Simulation summary

compound, space group, case, theory, result, measured
CaMgAsI, Pmm2, "(001) biaxial strain, ε = +1.5%", GW (G0W0 from PBE), calculated minimum direct band gap 2.328 eV, -
ZnNSe3, C2/m, -, PBE+D3(BJ), shortest Zn nearest-neighbour distance 2.624 Å; d_max from Zn to its first coordination shell 2.636 Å, -
TaWMo, P3m1, -, optB88-vdW, mean density of states in a window of roughly ±0.2 eV centred on E_F 0.490 states/eV per atom; mean Fermi velocity ⟨v_F⟩ 7.134 10⁵ m/s, -
Co6TiSiGe5, P6mm, +1.5% axial strain along [0001] at fixed cross-section, GGA-PBEsol, magnetic moment 0.03 μB per atom, -
Sn3N4, P31c, -, r2SCAN meta-GGA, calculated VBM–CBM gap 0.70 eV, "Sn3N4 (γ, spinel, Fd-3m): band gap = 1.55 eV"
SiGe3O8, C2, -, r2SCAN meta-GGA, CBM effective mass 0.49 m_0, -
InGaN2, R3m, -, HSE06 hybrid DFT, calculated VBM–CBM gap 1.03 eV, "In0.5Ga0.5N (alloy, wurtzite, P63mc): band gap = 1.75 eV (film, 295 K, optical absorption)"
InGaAsSb, R3m, "biaxially strained by +2% in the (0001) plane, cell otherwise fixed", GGA-PBE, calculated VBM–CBM gap 0.00 eV, -